Computed values

Hf2Nb2C2PN (I4/mmm), neutral N-on-P antisite, 32-atom cell / TPSS / electronic density of states near the Fermi level (within about 0.4 eV): 0.406 states/eV per atom
Cd12Se9Te2S (Cm) / Stillinger-Weber (force field) / polycrystalline transverse sound velocity: 2.269 km/s / Debye temperature ΘD from the average sound velocity: 246.1 K
Ca₂AsH (P4/mmm), Ge on the As site, 1/8 substitution / GGA-PBEsol (remark: doubtful) / cell spin magnetic moment: 0.406 Bohr magnetons / largest local magnetic moment (spin contribution): 0.102 Bohr magnetons
(101̄0) V₃CN₂ surface (P3̄m1), 5.1 Å thick film / GGA-PBE / electronic density of states near the Fermi level (within about 0.2 eV): 0.593 states/eV per atom
alpha-lithium iodate / GGA-PBE / cell volume per atom: 13.9 A^3/atom; vs observed: volume = 13.44 Å³/atom (diffraction)
Lu2O3 (R-3c) / GGA-PBEsol / ΔHf: -3.57 eV atom⁻¹; vs observed: Lu2O3 (Ia-3): formation enthalpy = -1878.2 kJ/mol (298.15 K)
Bi₂Te₂S (R3̄m) / PET-OMat-S+D3(BJ) (machine-learned potential) / cell volume per atom: 30.6 A^3/atom; vs observed: volume = 32.29 Å³/atom (diffraction)
B2 RuAl (Pm-3m), (110) surface, 6.3 Å film / r²SCAN / electronic density of states near the Fermi level (within about 0.2 eV): 0.820 states/eV per atom